GaIn₃As₂P₂ (R3m), 1 + 1 superlattice by DFT-HSE06 => calculated band-gap energy 0.90 eV
WS₂, two-dimensional structure by PW91 => calculated band-gap energy 1.93 eV
KRbCl₂ (P4/mmm), 1 + 1 superlattice by GW (G0W0@PBE) => calculated band-gap energy 7.42 eV
Ru₂NbTi (P4/mmm) by DFT-r2SCAN => calculated band-gap energy 0.00 eV
MoWS₂Se₂ (P3m1) by DFT-HSE06 => calculated band-gap energy 1.19 eV [lab value: MoWS2Se2 (alloy, P63/mmc): optical gap 1.74 eV (nanostructure, UV-Vis absorbance)]
Al₂SbAs (P4̄m2), 3 + 3 superlattice by DFT (LDA) => calculated band-gap energy 0.97 eV
HfGeSi2O8 (Pmm2), 2 + 2 superlattice by DFT-PBE => calculated band-gap energy 2.67 eV
defect chalcopyrite HgGa2S4 (I-4) by GW (G0W0@PBEsol) => calculated band-gap energy 2.65 eV [lab value: band gap 2.79 eV (300 K, data interpreted as indirect gap, unpolarized, optical measurements)]
PtSnSSeTe₂ (P3m1), 1 + 1 superlattice by PBE+D3(BJ) => calculated band-gap energy 0.00 eV
Mg₂AuNi (P4/mmm) by DFT-PBEsol => calculated band-gap energy 0.00 eV
InGaN2 (I-42d) by HSE06@PBE => calculated band-gap energy 1.27 eV [lab value: In0.5Ga0.5N (alloy, wurtzite, P63mc): band gap 1.75 eV (film, 295 K, optical absorption)]
MgZnO2 (P-4m2) by HSE06@PBE => calculated band-gap energy 3.87 eV [lab value: MgZnO2 (alloy, P63mc): band gap 4.5 eV (film)]
HfSSe (P3m1) by DFT-HSE06 => calculated band-gap energy 1.24 eV
InGaSSe, sheet by HSE06+D3(BJ) => calculated band-gap energy 2.80 eV
ScGdO₃ (P3̄m1), 4 + 4 superlattice by B3LYP+D3(BJ)-ATM (remark: doubtful: the k-points may have missed a band edge, or a crossing of bands) => calculated band-gap energy 5.47 eV
WTe₂, two-dimensional structure by DFT-HSE06 (remark: doubtful: the step to a band edge, which was taken from another method's bands, may not hold here) => calculated band-gap energy 1.63 eV
GeBi2SeTe3, sheet, two layers, turned 180°, Se over Bi by DFT-PBEsol => calculated band-gap energy 0.00 eV
AlPt₂LaSi (P4/nmm) by optB88-vdW => calculated band-gap energy 0.00 eV
fcc Pd by vdW-DF-cx => calculated band-gap energy 0.00 eV [lab value: band gap 0 eV (a metal, no gap)]
BiSbSe₃, two-dimensional structure, two layers, turned 180°, Se over Se by HSE06+D3(BJ) => calculated band-gap energy 0.91 eV
SrSO₃ (P2₁/m) by PBE0@PBE => calculated band-gap energy 6.66 eV
GaInB₂P₂Sb₂ (P3m1), 1 + 1 superlattice by HSE06@PBE => calculated band-gap energy 0.88 eV
Sn₂RbCsBr₆ (P4/mmm), 2 + 2 superlattice by PBE0 => calculated band-gap energy 1.82 eV
YLaH₂O₄ (P1̄), 2 + 2 superlattice by mBJ => calculated band-gap energy 5.10 eV
SnBiSbTe4, sheet, two layers, parallel, Te over Sb by DFT-PBEsol => calculated band-gap energy 0.49 eV
Sc2TaNbO8 (Cmmm), 2 + 2 superlattice by PBE0 => calculated band-gap energy 4.48 eV
SnCsClIBr (Pmmm), 1 + 1 superlattice by DFT-PBE => calculated band-gap energy 1.37 eV
TiSnS2Te2 (P3m1) by rev-vdW-DF2 => calculated band-gap energy 0.00 eV
MoSeS (Pc), 2 + 2 superlattice by HSE06@PBE => calculated band-gap energy 1.23 eV [lab value: MoSeS (P3m1): optical gap 1.78 eV (film, 1 layer, 0 K, photoluminescence of the neutral exciton)]
Hg₂TeSe (P3m1), 2 + 2 superlattice by DFT-r2SCAN => calculated band-gap energy 0.00 eV
NbTaLi₂N₂Cl₂ (P6̄m2), 3 + 3 superlattice by PW91 => calculated band-gap energy 0.00 eV
PtTe₂, two-dimensional structure by HSE06@PBE => calculated band-gap energy 0.97 eV